Simulation summary

MgPd2Cd (space group Fm-3m) / r²SCAN / E_form: -0.59 eV atom⁻¹
PdHfBa2O6 (space group Fm-3m) / PET-OMat-S+D3(BJ) (machine-learned potential) (remark: without LO-TO splitting) / maximum zone-center phonon frequency (no LO-TO splitting): 731 cm^-1
HgCd4Se2Te3 (space group R3m) / GGA-PBEsol (remark: without LO-TO splitting) / maximum zone-center phonon frequency (no LO-TO splitting): 182 cm^-1
ThCs2Br5I (space group I4mm), +1.6% strain applied along the [100] axis / GGA-PBEsol (remark: without LO-TO splitting) / maximum zone-center phonon frequency (no LO-TO splitting): 189 cm^-1
ferroelectric orthorhombic HfO2, -3% strain applied along the [010] axis / r²SCAN / lowest optical phonon frequency at Γ (imaginary shown as negative): 129.3 cm^-1 / direction-averaged lattice contribution to the thermal conductivity at 300 K: 11.74 W m-1 K-1 / mean κ_lat of the monoisotopic crystal at T = 300 K: 11.78 W m-1 K-1 [observed: unstrained HfO2 (phase not stated): thermal conductivity 1.1 W/(m K) (298 K)]
HfZnAl2 (space group I4/mmm) / GGA-PBEsol / bulk modulus: 109 GPa
SO2 (space group Aea2), pressure: 2 GPa / PET-OMAD-S+D3(BJ) (machine-learned potential) / V/N: 14.8 Å³/atom [observed: SO2 (Aea2) at ambient pressure: volume 18.45 Å³/atom (143 K, diffraction)]
MgLiP (space group P63mc) / HSE06 / calculated Eg (direct): 2.859 eV